r2SCAN+D3(BJ) predicts that CuInBr4 (C2/m) ((100) plane strained biaxially by -2.4%) has a mean atomic volume of 25.9 Å³ per atom. DFT (PBEsol) predicts that Sn5GeSe6 (C2/m) has a mean atomic volume of 25.4 Å³ per atom. HISS predicts that Ta3VNi2 (Fmm2) has a mean atomic volume of 14.7 Å³ per atom. DFT (LDA) gives NaCaIrH6 (I-4m2) a mean atomic volume of 9.6 Å³ per atom. OFR2 predicts that MoCuAl2 (P4/mmm) has a mean atomic volume of 13.8 Å³ per atom. CHGNet 0.3.0 (machine-learned potential) predicts that CaRhO6Br (P312) ((0001) plane strained biaxially by +1.2%) has a mean atomic volume of 13.3 Å³ per atom. MACE-MPA-0+D3(BJ) (machine-learned potential) gives CS2 (Pnma) (pressure: 1 GPa) (remark: doubtful: it relaxed to a cell whose proportions differ from the given one's by over 8%) a mean atomic volume of 23.4 Å³ per atom. DFT (PBEsol) predicts that Sc5Ru4In (P4/mmm) has a mean atomic volume of 17.1 Å³ per atom. When TiO2 (P42/mnm) is measured, the volume is 10.41 Å³/atom (diffraction). MACE-MPA-0 (machine-learned potential) predicts that rutile TiO2 (P4_2/mnm) has a mean atomic volume of 10.7 Å³ per atom. MACE-MPA-0 (machine-learned potential) predicts that Cr2Ir3Zn (P4/mmm) has a mean atomic volume of 13.5 Å³ per atom. PET-OMat-S (machine-learned potential) predicts that Ga4Al2P3As3 (Pm) has a mean atomic volume of 22.2 Å³ per atom. rev-vdW-DF2 gives HfSnS3Te (P3m1) a mean atomic volume of 24.9 Å³ per atom. SevenNet-l3i5+D3(BJ) (machine-learned potential) predicts that CdAs2 (I4_122) ((110) plane strained biaxially by +2%) has a mean atomic volume of 25.3 Å³ per atom. In the lab, C10H8Br2Fe (P21) shows a volume of 11.53 Å³/atom (100 K, diffraction). SCAN+rVV10 predicts that C10H8Br2Fe (P2_1) has a mean atomic volume of 11.1 Å³ per atom. PBE+U gives MgV2F12 (I-42d) a mean atomic volume of 15.1 Å³ per atom. HSE06+D3 gives PICl6 (P-42_1m) a mean atomic volume of 33.0 Å³ per atom. PET-MAD-S 1.6+D3(BJ) (machine-learned potential) gives MgZnHg2Te4 (I-42m) a mean atomic volume of 32.6 Å³ per atom. DFT (PBEsol) gives Nb3Co8Pt (P3m1) (at 12 GPa) a mean atomic volume of 11.5 Å³ per atom. EAM (force field) gives TaW2Al5 (P4/mmm) (remark: doubtful: it relaxed to a cell whose proportions differ from the given one's by over 8%) a mean atomic volume of 17.2 Å³ per atom. DFT (PBEsol) predicts that Co4Ni4N (I4/mmm) (+2.4% strain applied along the [001] axis) has a mean atomic volume of 10.0 Å³ per atom. SevenNet-0+D3(BJ) (machine-learned potential) gives Zn4S2SeTe (P3m1) (+1% uniaxial strain along [0001]) a mean atomic volume of 22.5 Å³ per atom. MACE-MPA-0 (machine-learned potential) predicts that CdZn3Se2Te2 (R3m) has a mean atomic volume of 28.3 Å³ per atom. DFT (PBEsol) predicts that Ba3Mn2FeO9 (P3m1) (+0.75% biaxial strain in the (0001) plane) has a mean atomic volume of 11.9 Å³ per atom. r2SCAN+rVV10 predicts that GaBNP (C2/m) has a mean atomic volume of 13.7 Å³ per atom. PET-OMat-S (machine-learned potential) gives Hf2InC MAX phase a mean atomic volume of 17.8 Å³ per atom. DFT (r2SCAN) predicts that TiMo2NiSi4 (Pm) (remark: doubtful: it relaxed to a cell whose proportions differ from the given one's by over 8%) has a mean atomic volume of 13.6 Å³ per atom. Experimentally, unstrained Zr3Au (Pm-3n) has a volume of 20.64 Å³/atom (diffraction). DFT (r2SCAN) predicts that A15 Zr3Au ((111) plane strained biaxially by -1.5%) has a mean atomic volume of 20.6 Å³ per atom. MACE-MPA-0 (machine-learned potential) predicts that YSeS (Cm) has a mean atomic volume of 25.3 Å³ per atom. As measured, CoSi2 (Fm-3m) has a volume of 12.87 Å³/atom (diffraction). PET-OMat-S (machine-learned potential) gives CoSi2 (I4/mcm) a mean atomic volume of 12.2 Å³ per atom. hybrid DFT (HSE06) gives Ag2CoGeSe4 (Pmn2_1) (remark: not the ground state) a mean atomic volume of 25.0 Å³ per atom. HISS gives Nb4Mo3Ni2 (P-3m1) (-0.75% strain applied along the [1-100] axis) a mean atomic volume of 15.4 Å³ per atom. PET-OMAD-S (machine-learned potential) predicts that Zn3Se2S (Pm) has a mean atomic volume of 21.3 Å³ per atom.